DFT results

PET-OMat-S (machine-learned potential) gives W₂CrO₉ (Cmmm, no. 65) a bulk modulus of 122 GPa.
DFT (PBE) gives Ga₄PAsSb₂ (Pm, no. 6) a bulk modulus of 54 GPa.
PET-OMAD-S (machine-learned potential) gives NaLiLa₂Se₄ (P4/mmm, no. 123) a bulk modulus of 46 GPa.
PET-OMAD-S (machine-learned potential) predicts that CsYAl₈ (C2/m, no. 12) has a bulk modulus of 54 GPa.
DFT (PBEsol) predicts that L12 TaRh₃ (Pm3̄m, no. 221) has a bulk modulus of 293 GPa.
vdW-DF predicts that α-PbO2-type SnO₂ (Pbcn, no. 60) has a bulk modulus of 140 GPa. Measurements on it find a bulk modulus of 208 GPa (powder, X-ray diffraction in a diamond anvil cell).
SevenNet-l3i5 (machine-learned potential) gives YLu₂AlN₄ (R3m, no. 160) a bulk modulus of 179 GPa.
PW91 predicts that half-Heusler TiNiSn (F4̄3m, no. 216) has a bulk modulus of 125 GPa. In the lab, it shows a bulk modulus of 124.9 GPa.
MACE-MPA-0 (machine-learned potential) gives Lu₂TaNbO₈ (C2, no. 5) a bulk modulus of 159 GPa.
DFT (PBEsol) gives double perovskite Cs2AgInF6 (Fm-3m) a bulk modulus of 47 GPa.
DFT (LDA) predicts that GeSi₅ (Imm2, no. 44) has a bulk modulus of 93 GPa.
DFT (LDA) gives ZrS2 (P-3m1) (at 3 GPa) a bulk modulus of 66 GPa. Measurements on ZrS2 (P-3m1) find a bulk modulus of 32.7 GPa (powder, synchrotron XRD without pressure medium).